PET-OMAD-S (machine-learned potential) predicts that Na in Im-3m (started as I-43d) has an energy relative to bcc of 0.00 meV atom⁻¹. DFT-PBEsol predicts that W2RuAl5 in P4/mmm has a c33 of 276.3 GPa, a c44 of 99.30 GPa, a ν_VRH of 0.310, a polycrystalline longitudinal elastic wave velocity vl of 5.716 km/s, a polycrystalline transverse sound velocity of 2.997 km/s and a Debye temperature ΘD from the average sound velocity of 407.3 K. DFT-PBE gives InAl2NAs2 in I-4m2 a c44 of 41.45 GPa, a ν_VRH of 0.303, a Vickers hardness (empirical model) of 5.456 GPa, a polycrystalline longitudinal elastic wave velocity vl of 5.222 km/s, a polycrystalline transverse sound velocity of 2.777 km/s and a Debye temperature ΘD from the average sound velocity of 342.3 K. SCAN gives rubidium silver bismuth chloride (Rb2AgBiCl6) in No. 225 a directionally averaged hole effective mass (harmonic mean) of 0.400 m0. WC gives ZrC2 in No. 191 a mean density of states in a window of roughly ±0.2 eV centred on EF of 0.318 states/eV per atom and a Fermi velocity averaged over the Fermi surface of 8.036 10⁵ m/s. PET-OMAD-S (machine-learned potential) gives Ag2SrGe2 in No. 139 a bulk elastic modulus of 67 GPa. PBE0@PBE predicts that sodium hexafluoroantimonate(V) (NaSbF6) in No. 225 has a calculated minimum direct energy gap of 8.508 eV. DFT-PBEsol gives AgTi in No. 164 a bulk resistivity at room temperature of 82.4 μΩ·cm. DFT-r2SCAN gives MoVC in P3m1 a cell volume per atom of 11.6 Å³ per atom. DFT-PBEsol gives NbMoCN in P3m1 a heat of formation of -0.69 eV/atom. DFT (LDA) predicts that GePbC2 in No. 115 has a Debye temperature ΘD from the average sound velocity of 485.2 K. DFT-PBEsol gives 6H-SiC in P63mc (+1.6% biaxial strain in the (11-20) plane) a lattice strain Δd/d0 of the (11-20) planes of -0.495 %. DFT-PBE gives InBP2 in No. 160 a c33 of 228.3 GPa, a c44 of 44.45 GPa, a ν_VRH of 0.273, a Vickers hardness (empirical model) of 6.413 GPa, a polycrystalline longitudinal elastic wave velocity vl of 5.708 km/s and a polycrystalline transverse sound velocity of 3.192 km/s. rSCAN predicts that AlGa2PSb2 in No. 119 has a directionally averaged hole effective mass (harmonic mean) of 0.154 m0. DFT (LDA) gives rock salt scandium monosulfide in No. 225 (uniaxial ε_[001] = +2.4%, ε⊥ = 0) a calculated E_gap of 0.00 eV. Experiment gives unstrained ScS (Fm-3m) a band gap of 0 eV (metallic, no gap). WC gives YRh2Ge2 in I4/mmm a calculated E_gap of 0.00 eV.